Simulation summary

crystal; symmetry; case; functional; result; measured
barium lead fluoride BaPbF6; R-3, #148; -; HSE06; computed least direct gap 5.51 eV; -
MgGa2S4; C2/c; -; r2SCAN; volume 21 Å³ per atom; volume = 20.81 Å³/atom (diffraction)
cesium copper antimonide CsCu2Sb; P4/nmm, #129; -; vdW-DF3-opt2; volume 29 Å³ per atom; -
cobalt iron niobium oxide Co3FeNb2O9; P-3, #147; -; r²SCAN+rVV10; energy of formation -2.0 eV per atom; -
NaLaMgTeO6; P21, #4; elements: metals; PBEsol; energy of the cheapest swap of two unlike atoms 0.44 eV; -
half-Heusler ZrRuTe; -; -; r²SCAN+rVV10; "density 8.61 g/cm³; cohesive energy 5.89 eV/atom"; -
Sr4Cu3ReO12; I4/mmm; -; r²SCAN+U; "density 6.47 g/cm³; states at Fermi level 0.243 per eV per atom"; -
silver magnesium gallium selenide AgMg2GaSe4; Pmn21, #31; -; r²SCAN+rVV10; bulk modulus 55 GPa; -